Computed values

HfTi2S6 (No. 162) / DFT-LDA / average volume per atom: 18.5 Å3/atom
cubic perovskite strontium titanate, shear strain of +4.5% between the [001] and [110] directions / LAK / electron effective mass m*: 0.64 m₀; vs experiment: SrTiO3 (Pm-3m): electron mass 1.8 mₑ (roughly, a density-of-states mass, at light doping, below 9 K, from the electronic specific heat, on Nb-doped single crystals)
Fe5AlSi4 (No. 123) / r2SCAN meta-GGA / average volume per atom: 10.4 Å3/atom
HfZrN2 (No. 12) / PET-OMAD-S (machine-learned potential) / min. optical phonon freq. at Γ (imag. as negative): 115.8 1/cm
KSrHgSb (P-43m) / r2SCAN meta-GGA / hole effective mass mh* harmonically averaged over directions: 0.427 m₀ / Hill shear modulus: 17.07 GPa / E_VRH: 41.28 GPa / stiffness matrix element C11: 46.77 GPa / stiffness matrix element C12: 12.12 GPa
Ca4ZnO5 (No. 79) / HSE06 hybrid DFT / unit-cell edge length a: 7.407 angstrom / c: 4.790 angstrom / calculated density: 3.863 g/cc / mean nearest-neighbor separation: 2.247 angstrom / shortest bond length from Zn to its first coordination sphere: 2.065 angstrom / d_max from Zn to its first coordination shell: 2.259 angstrom
C4H16B5NO11 (P1), +0.75% biaxial strain in the (001) plane / r2SCAN+rVV10 / electron effective mass m*: 0.71 m₀
HfPd8 (No. 139), uniaxial [001] strain of +1% / r2SCAN meta-GGA / average volume per atom: 15.4 Å3/atom